DFT results

Cu5NiSn2 (space group Pm), -0.8% uniaxial strain along [001]
functional: PET-OMat-S (machine-learned potential)
V/N: 14 Å3/atom

SnSiO4 (space group P21)
functional: HSE06@PBE
theoretical E_gap: 4.3 eV

NiAs-type chromium antimonide
functional: PBEsol
remark: doubtful
average Fermi velocity: 4.867 10⁵ m/s

zinc-blende SiGe (space group F-43m)
functional: revTPSS
V/N: 22 Å3/atom

KO3Cl phase II (space group R3m)
functional: HSE06@PBE
theoretical E_gap: 6.8 eV
observed: KO3Cl (P21/m): band gap 8.0 eV (reflection and photoemission yield spectra)

gallium antimonide (space group R-3m), under 2 GPa pressure
functional: r²SCAN
DOS within ~0.2 eV of E_F: 0.487 states/eV per atom
average Fermi velocity: 13.54 10⁵ m/s
elastic stiffness constant C11: 67.60 GPa
elastic stiffness constant C12: 63.23 GPa
elastic stiffness constant C13: 52.89 GPa
elastic stiffness constant C33: 72.11 GPa

CuPd2AuSn2 (space group P-3m1), under 10 GPa pressure
functional: r²SCAN
a-axis length: 4.528 angstrom
length of lattice vector c: 5.421 angstrom
density: 12.26 g/cm3
⟨d_NN⟩: 2.655 angstrom
minimum first-shell coordination distance d_min of Sn: 2.627 angstrom
longest Sn bond length in the first coordination shell: 3.017 angstrom

perovskite calcium ruthenium trioxide, uniaxial ε_[100] = +1.6%, ε_⊥ = 0
functional: PBEsol
net magnetization: 0.3 μB/atom

Ge8SSe7 (space group Pm), -1.2% biaxial strain in the (001) plane
functional: rev-vdW-DF2
longest S bond length in the first coordination shell: 2.478 angstrom
strain component in the direction normal to (001): 0.396 %

Ge5Si11 (space group Pm)
functional: PBEsol
remark: doubtful: the gap is so narrow that the bands may be crossed or inverted
theoretical E_gap: 0.1 eV

MoAsI (space group R3m)
functional: PBE+D3(BJ)
DOS within ~0.2 eV of E_F: 0.240 states/eV per atom
average Fermi velocity: 3.524 10⁵ m/s

NaLiTaNbO6 (space group R3), +3% biaxial strain in the (11-20) plane, other dimensions held
functional: PET-OMAD-S (machine-learned potential)
strain energy E_s: 14.43 meV atom⁻¹
average of the two in-plane principal stresses (tension taken as positive): 6.089 GPa

sodium yttrium sulfide (space group R-3m)
functional: PBE
K_0: 46 GPa

Ni4Ag5Sn3 (space group P3m1), on the lattice of Ni4Cu5Sn3
functional: PW91
DOS within ~0.4 eV of E_F: 0.405 states/eV per atom

TaMoN2 (space group P-6m2), under 4 GPa pressure
functional: LDA
DOS within ~0.2 eV of E_F: 0.394 states/eV per atom

InAlP2 (space group P-4m2)
functional: PBEsol
electron effective mass: 0.25 m_e

Re3Co5 (space group Pmm2), +2.4% biaxial strain in the (010) plane, other dimensions held
functional: PBEsol
DOS within ~0.2 eV of E_F: 1.044 states/eV per atom
near-E_F spin polarization: -24.06 %
largest atomic spin magnetic moment: 1.403 μ_B
average of the two in-plane principal stresses (tension taken as positive): 14.86 GPa

AgLuS2 (space group R-3m)
functional: revTPSS
electron effective mass: 0.52 m_e

SrSn2As2 (space group R-3m)
functional: r²SCAN
remark: without LO-TO splitting
highest-frequency Γ mode without LO–TO splitting: 194 cm-1

SnGeO4 (space group Pmn21), ε_[100] = -2%, uniaxial
functional: rigid-ion Morse (force field)
strain energy E_s: 4.958 meV atom⁻¹
uniaxial stress (tension positive): -7.566 GPa

W3TaS6Se2 (space group Imm2)
functional: r2SCAN+rVV10
remark: doubtful
DOS within ~0.4 eV of E_F: 0.217 states/eV per atom

Ba4SrZr5O15 (space group Cmmm), +2.25% equibiaxial strain in (001), other strain components zero
functional: PBE
remark: doubtful
strain energy E_s: 16.35 meV atom⁻¹

Sc2InGaO6 (space group Cm)
functional: PBE
remark: without LO-TO splitting
highest-frequency Γ mode without LO–TO splitting: 670 cm-1

La2PdCuSb4 (space group P-4m2), applied [110]–[001] shear of +1.5%
functional: PBEsol
⟨d_NN⟩: 2.920 angstrom
minimum first-shell coordination distance d_min of Pd: 2.661 angstrom
longest Pd bond length in the first coordination shell: 2.668 angstrom

Al2B4N3As3 (space group Amm2)
functional: LDA
remark: doubtful: the gap is so narrow that the bands may be inverted
electron effective mass: 0.55 m_e

Hg2PCl (space group P3m1)
functional: PBEsol
formation energy per atom: -0.1 eV/atom

ScInAl2N4 (space group P3m1)
functional: PBE
elastic stiffness constant C13: 101.3 GPa
elastic stiffness constant C33: 267.7 GPa
elastic stiffness constant C44: 60.58 GPa
polycrystalline Poisson's ratio ν (Hill average): 0.303
longitudinal wave speed c_L in a polycrystal: 7.578 km s⁻¹
transverse elastic wave velocity in the polycrystal: 4.031 km s⁻¹

WIr3O8 (space group Cmmm)
functional: PBE
V/N: 11 Å3/atom

Cu4GaAsO8 (space group I-4m2)
functional: AM05
net magnetization: 0.2 μB/atom

WMo2C3 (space group P-6m2), at 3 GPa
functional: PBEsol
remark: without LO-TO splitting
highest-frequency Γ mode without LO–TO splitting: 733 cm-1

Si3Ge5 (space group Cm), biaxial ε_∥ = +1.5%, (001) plane
functional: PBEsol
V/N: 22 Å3/atom

Pd2PSb2Cl (space group P21)
functional: PBEsol
V/N: 20 Å3/atom